RbSn2(PO4)3 (R-3): calculated and measured properties

Volume. Calculations give 14.14 Å³/atom with MACE-MPA-0 (machine-learned potential), 13.43 Å³/atom with DFT-r2SCAN, 13.4 Å³/atom with PET-MAD-S 1.6 (machine-learned potential) and 13.51 Å³/atom with DFT-PBEsol. Experiment gives 13.39 Å³/atom (293 K, diffraction).

Density. Calculations give 4.176 g/cm³ with DFT-r2SCAN. Measurements give 4.187 g/cm³ (NASICON type, single crystal, 298 K, X-ray density, single-crystal X-ray diffraction).

Lattice constant c. Calculations give 24.12 Å with DFT-PBEsol and 24.11 Å with DFT-r2SCAN. Measurements give 24.007 Å (NASICON type, single crystal, 298 K, single-crystal X-ray diffraction).

Lattice constant a. Calculations give 8.334 Å with DFT-r2SCAN and 8.359 Å with DFT-PBEsol. Measurements give 8.34 Å (293 K, diffraction).